formula; symmetry; method; V/N [A^3/atom]; measured
SrMgIn3; F222, #22; DFT (r2SCAN); 28; -
K2Hf2Br5Cl; Amm2, #38; DFT (r2SCAN); 30; -
VCr2C2; Cmc21; DFT (r2SCAN); 9; VCr2C2 (Cmcm): volume 9.27 Å³/atom (diffraction)
Ti2NbPd8; C2/m, #12; MACE-MPA-0 (machine-learned potential); 16; -
CaCu2In; Pmma, #51; r2SCAN+D4; 19; -
ScSnGe2; Cmcm, #63; PET-MAD-S 1.6 (machine-learned potential); 21; -
Hf2NbSnS8; P2/m, #10; rVV10; 22; -
SrZrO3; Pmc21, #26; DFT-PBEsol; 14; SrZrO3 (Pnma): volume 13.79 Å³/atom (diffraction)